Calculated properties

Calculations on Ru7B3 (P63mc) (compare: mixture) with PBE against the same mixture yield a PBE decomposition energy Ed (compound minus competing-phase mixture) of 63 meV per atom.

Calculations on Au₃CuS₂ (R3̄m, no. 166) with HSE06 yield a calculated minimum direct energy gap of 2.70 eV.

Calculations on RbMnBe3As3 (P4mm) with r2SCAN+rVV10 yield a maximum on-site magnetic moment of 3.72 Bohr magnetons, a magnetic polarization J of 0.00 T and an energy advantage of parallel spin alignment over the best alternative arrangement of -450.4 meV per magnetic atom.

With r²SCAN, we obtain for Al₇Ag₂Gd₃ (R3̄m, no. 166) a volume of 19.6 A^3/atom. Experiment gives it a volume of 19.67 Å³/atom (diffraction).

Calculations on CoMnGe (P4/nmm, no. 129) with r²SCAN yield a heat of formation of -0.02 eV atom⁻¹.

Calculations on BeK₂Rb₂As₂ (R3̄m, no. 166) with r2SCAN+rVV10 yield a D_calc of 2.72 g/cm3, a signed distance to the hull of all other phases (positive above) of 6 meV per atom and an energy of cohesion of 2.47 eV atom⁻¹.

With r²SCAN, we obtain for FeMn₂U₃Ge₃ (Imm2, no. 44) a volume of 19.6 A^3/atom.

With GGA-PBE, we obtain for SiN2 (Pa-3) a magnetic moment of 0.00 μ_B/atom.

With r²SCAN, we obtain for Fe₂CuTl₂Li₃Se₆ (P2, no. 3) a magnetic moment of 0.00 μ_B/atom.

With r2SCAN+rVV10, we obtain for Mg(OH)2 (Cmc21) an exfoliation energy (E_exf) of 53.9 meV Å⁻².

Calculations on BeLa₂Ca₂N₄ (I4/mmm, no. 139) with r²SCAN yield a D_calc of 4.71 g/cm3, a signed distance to the hull of all other phases (positive above) of 21 meV per atom and an energy of cohesion of 5.18 eV atom⁻¹.

Calculations on RuCaGe (P4/nmm, no. 129) with PBEsol, quasi-harmonic to first order yield a direction-averaged linear CTE at 300 K from PBEsol of 9.0 ×10⁻⁶ K⁻¹, an average Grüneisen parameter at 300 K (PBEsol) of 0.90, a (1/a)(da/dT) at 300 K from PBEsol of 4.6 ×10⁻⁶ K⁻¹, an αb (300 K, PBEsol) of 4.6 ×10⁻⁶ K⁻¹ and a c-axis coefficient of thermal expansion αc at 300 K calculated with PBEsol of 17.6 ×10⁻⁶ K⁻¹.